At the PBEsol level, LaBiAl2O6 (space group R32) shows a calculated electronic band gap of 2.7 eV.

According to PBE, VMnO4 (space group Cmmm) (+2% biaxial strain in the (001) plane, other dimensions held) has a calculated electronic band gap of 0.0 eV.

According to r2SCAN, In3B2AlSb6 (space group C222) (remark: doubtful: the gap is so narrow that the bands may be crossed or inverted) has a calculated electronic band gap of 0.0 eV.

At the HSE06@PBE level, rock-salt CsF (space group Fm-3m) (+1% biaxial strain in the (001) plane) shows a calculated electronic band gap of 7.4 eV. Measurements on unstrained CsF (Fm-3m) find a band gap of 10.0 eV.

According to PBE, NiPtFeMn (space group Pmmm) (+0.8% uniaxial strain along [100]) has a calculated electronic band gap of 0.0 eV.

According to r2SCAN, SiPb (space group P63mc) (at 2 GPa) has a calculated electronic band gap of 0.0 eV.

At the PBEsol level, Pd5SiSn (space group R3m) (at 12 GPa) shows a calculated electronic band gap of 0.0 eV.

According to r2SCAN, Ge2ZrTiO6 (space group I4mm) (at 10 GPa) has a calculated electronic band gap of 1.7 eV.

At the PBEsol+D3 level, RbO (space group P-62m) shows a calculated electronic band gap of 2.0 eV.

According to PBEsol, Ga2Au2S3Se (space group Pm) has a calculated electronic band gap of 0.0 eV.

At the PBE level, rocksalt EuS (-1.6% uniaxial strain along [111]) shows a calculated electronic band gap of 0.0 eV. In the lab, unstrained EuS (rock salt, Fm-3m) shows an optical gap of 1.65 eV (4f-5d transition).

At the HSE06@PBE level, ZnCdSSe (space group P3m1) (-3% biaxial strain in the (0001) plane) shows a calculated electronic band gap of 1.1 eV. Experiment gives Cd0.5Zn0.5S0.5Se0.5 (wurtzite, P63mc) a band gap of 2.43 eV (film, 300 K, optical transmission).

At the LAK level, Ga2InAs3 (space group I-4m2) (-1.6% biaxial strain in the (001) plane) shows a calculated electronic band gap of 1.0 eV.

According to r2SCAN, rutile MgF2 (space group P42/mnm) (-4.5% uniaxial strain along [100]) has a calculated electronic band gap of 8.1 eV. In experiments on unstrained MgF2 (P42/mnm), the band gap is 12.4 eV (reflectance).

At the PBE+D3 level, Ag2ClBr (space group P4/nmm) shows a calculated electronic band gap of 0.9 eV.

According to r2SCAN, Sc2MgGeO6 (space group P21/c) (at 5 GPa) has a calculated electronic band gap of 5.1 eV.

According to GLLB-SC, a sheet of PtTiS2Se2 has a calculated electronic band gap of 0.9 eV.

According to PBE, Zn2GeSiN4 (space group Pc) has a calculated electronic band gap of 2.5 eV.

According to vdW-DF2, TaTiC2 (space group R-3m) has a calculated electronic band gap of 0.0 eV.

According to PBE0@PBE, 3R-InSe (-0.5% biaxial strain in the (0001) plane) has a calculated electronic band gap of 1.2 eV. Experiment gives unstrained InSe (rhombohedral, R3m) a band gap of 1.32 eV (indirect).

According to PBE, Cu2GaInSe4 (space group I-4) (+2.4% biaxial strain in the (001) plane, other dimensions held) has a calculated electronic band gap of 0.0 eV.

At the HSE03 level, wurtzite CdS (space group P63mc) shows a calculated electronic band gap of 2.1 eV. Experiment gives it a band gap of 2.42 eV.

According to r2SCAN, Nb2TaCN2 (space group Imm2) (+3% biaxial strain in the (001) plane, other dimensions held) has a calculated electronic band gap of 0.0 eV.

At the PBE level, Ta2O5 (space group Pmmn) (-1% biaxial strain in the (001) plane) shows a calculated electronic band gap of 2.5 eV. Experimentally, unstrained Ta2O5 (phase not stated) has a band gap of 4.2 eV (300 K).

According to B3LYP, NbPb2ScO6 (space group Pmm2) (-4.5% biaxial strain in the (010) plane) has a calculated electronic band gap of 3.8 eV. In the lab, unstrained NbPb2ScO6 (alloy, Pm-3m) shows a band gap of 3.2 eV (optical absorption edge).

According to HSE06@PBE, GaIn7P6As2 (space group Pm) has a calculated electronic band gap of 1.3 eV.

According to PBE+D2, Co8GeN (space group P-42m) has a calculated electronic band gap of 0.0 eV.

According to SCAN, MgSn5O6 (space group P4mm) (+1.5% biaxial strain in the (001) plane) has a calculated electronic band gap of 0.8 eV.

At the PBE+D3(BJ) level, ReWTa2S8 (space group Pmm2) (+2% biaxial strain in the (010) plane) shows a calculated electronic band gap of 0.0 eV.

According to PBE0@PBE, LaAlO3 (space group I4/mcm) (+4.5% shear strain between [110] and [001]) has a calculated electronic band gap of 6.1 eV. Experimentally, unstrained LaAlO3 (amorphous) has a band gap of 5.6 eV.

According to HSE06@PBE, HfSiO4 (space group I41/a) (on the lattice of HfGeO4) has a calculated electronic band gap of 6.6 eV. Measurements on unstrained HfSiO4 (amorphous) find a band gap of 6.0 eV.

According to AM05, ScAgS2 (space group R3m) has a calculated electronic band gap of 1.0 eV.